α-lead(II) oxide (P4/nmm)
functional: r2SCAN+rVV10
remark: without LO-TO splitting
highest zone-center phonon frequency: 419 cm-1

cubic Pt7Li (Fm-3m)
functional: GFN1-xTB (tight binding)
longitudinal speed of sound in a polycrystal: 3.428 km/s
transverse speed of sound in a polycrystal: 1.234 km/s
elastic Debye temperature: 166.9 K

orthorhombic LaBiAl2O6 (Imm2)
functional: DFT-PBEsol
calculated band gap: 2.92 eV

HfZrTa2O8 (Pm)
functional: DFT-PBEsol
volume: 10.9 Å³/atom

tetragonal aluminum arsenate (I-4), -0.8% isotropic strain within the (001) plane
functional: DFT-PBEsol
volume: 16.4 Å³/atom
experiment: unstrained AlAsO4 (P3121): volume 13.61 Å³/atom (173 K, diffraction)

Al2PAs (P3m1)
functional: GW (G0W0 from PBEsol)
calculated band gap: 2.26 eV

Hf2Zr2N3 (R3m)
functional: DFT-PBEsol
formation energy: -1.70 eV/atom

BaSrHf2O6 (P4/mmm), -0.8% biaxial strain in the (110) plane
functional: DFT-PBEsol
lattice constant a: 5.823 Å
lattice constant c: 4.091 Å
density: 8.117 g/cm³
mean distance to the nearest neighbour: 2.201 Å
shortest distance from O to its first shell of neighbours: 2.045 Å
longest distance from O to its first shell of neighbours: 2.080 Å